First-principles data

r2SCAN+rVV10 run on Zn4TeSe3 (space group I-42m), (110) surface, against: water finished: semilocal ionisation potential IP = E_vac − EV = 5.78 eV, EA (semi-local DFT) = 4.04 eV
vdW-DF3-opt2 run on magnesium ditelluride (space group P-3m1, #164) finished: V/N = 28.8 Å3/atom; vs expt.: MgTe2 (Pa-3): volume = 28.89 Å³/atom (diffraction)
r2SCAN+rVV10 run on BaAu4Bi12 (space group Im-3, #204) finished: shear modulus = 12 GPa, elastic modulus (E) = 34 GPa
r2SCAN meta-GGA run on KBiSe2 (space group R-3m) finished: shear modulus = 22 GPa, elastic modulus (E) = 54 GPa
HSE06 hybrid DFT run on orthorhombic lanthanum orthochromite finished: calculated Eg = 4.40 eV; vs expt.: band gap = 3.21 eV (powder)
r2SCAN meta-GGA run on chalcopyrite copper gallium ditelluride finished: density ρ = 5.90 g/cc, formation energy ΔEcp relative to the most competing phases = -36 meV per atom, E_coh per atom = 3.16 eV per atom; vs expt.: density = 5.99 g/cm³ (chalcopyrite), cohesive energy = 3.239 eV per atom (heat of atomization)
r2SCAN meta-GGA run on Y2Ge2O7 (space group P21/m), (12-1) surface finished: surface energy per unit area = 1.03 J m⁻²
HSE06+D3 run on Ag2GeTe2Se (space group Cmc21, #36) finished: formation enthalpy = -0.09 eV per atom
r2SCAN meta-GGA run on Ti2Ge3 (space group Cmce), (021) surface finished: surface energy per unit area = 1.44 J m⁻²
G0W0@r2SCAN (with r2SCAN's spin-orbit coupling added) run on ordered Ge0.125Si0.875 (space group P-43m, #215) finished: calculated spin-orbit-corrected G0W0 minimum direct gap = 1.09 eV, calculated G₀W₀+SOC gap difference Eg(direct) − Eg(fundamental) = 0.00 eV
r2SCAN meta-GGA run on CaCo3Si2 (space group Imma), (121) surface finished: work function Φ = 3.82 eV
HSE06 hybrid DFT run on Sr3GaN3 (space group P63/m) finished: calculated Eg = 1.42 eV
HSE06 hybrid DFT run on Y6Pd2C (space group P21/c, #14) finished: density ρ = 5.60 g/cc, formation energy ΔEcp relative to the most competing phases = 2 meV per atom
r2SCAN meta-GGA run on Ta4Nb2W3 (space group I4/mmm) finished: V/N = 17.2 Å3/atom
r2SCAN meta-GGA run on BaGd2Si3O10(001) surface (space group P21/m, #11) finished: Ead of H2O on a metal(loid) cation = -1.25 eV, Ead of NH3 on a metal(loid) cation = -1.14 eV, adsorption energy difference (H2O minus NH3) at a metal or metalloid cation site = -0.11 eV
r2SCAN+rVV10 run on NaTlBi4 (space group Cmcm), (111) surface finished: work function Φ = 3.68 eV
HSE06 hybrid DFT run on K2Pb2O3 (space group I213) finished: calculated Eg = 2.25 eV
HSE06 hybrid DFT run on dinitrogen tetraoxide (space group P21/c, #14) finished: calculated Eg (direct) = 4.28 eV
r2SCAN+rVV10 run on Sc2SiP (space group Cmcm, #63) finished: V/N = 18.5 Å3/atom
HSE06 hybrid DFT run on MnWO4 (space group P2/c) finished: calculated Eg = 3.17 eV
DFT-LDA run on Pt5Ge (space group C2/m, #12) finished: shear modulus = 60 GPa, elastic modulus (E) = 168 GPa
r2SCAN meta-GGA run on Al2CS (space group I-42d), anion: C finished: energy change on hydrolysis to give CH4 = -3.06 eV per H₂O
r2SCAN meta-GGA run on Ti4BN2(130) surface (space group Cmcm, #63) (remark: on (130), next to Ti) finished: H2 dissociation barrier relative to the adsorbed molecule at the r2SCAN level = 0.02 eV, DFT-r2SCAN transition-state energy for bond cleavage in H2 = -0.29 eV
r2SCAN meta-GGA run on YRh16Pt7 (space group Cm, #8) finished: formation enthalpy = -0.09 eV per atom